When Ca4BiSbO in I4mm is calculated with r2SCAN+rVV10 (remark: without LO-TO splitting), the highest phonon wavenumber at q = 0 (without LO–TO splitting) is 339 1/cm. When AuInS2 in Ibam, orthorhombic is calculated with r2SCAN+rVV10 (remark: without LO-TO splitting), the highest phonon wavenumber at q = 0 (without LO–TO splitting) is 354 1/cm. When tetragonal Nb5Ge3 is calculated with DFT (r2SCAN) (remark: without LO-TO splitting), the highest phonon wavenumber at q = 0 (without LO–TO splitting) is 318 1/cm. When rock-salt caesium hydride in Fm-3m, cubic is calculated with r2SCAN+rVV10 (remark: without LO-TO splitting), the highest phonon wavenumber at q = 0 (without LO–TO splitting) is 438 1/cm. We ran DFT (r2SCAN) on Sr2Cr2OSe2F2 in I4/mmm (remark: has imaginary modes; without LO-TO splitting) and found that its highest phonon wavenumber at q = 0 (without LO–TO splitting) is 464 1/cm. When CsH2PO4 in P21 is calculated with DFT (r2SCAN) (remark: without LO-TO splitting), the highest phonon wavenumber at q = 0 (without LO–TO splitting) is 2949 1/cm. In experiments on it, the highest zone-centre phonon is 2680 cm⁻¹ (80 K, Raman). When manganese iron cyclotetraphosphate in C2/c, monoclinic is calculated with r2SCAN+U (remark: without LO-TO splitting), the highest phonon wavenumber at q = 0 (without LO–TO splitting) is 1319 1/cm. When YMnFeO5 in Pbam, orthorhombic is calculated with r2SCAN+U (remark: without LO-TO splitting), the highest phonon wavenumber at q = 0 (without LO–TO splitting) is 782 1/cm.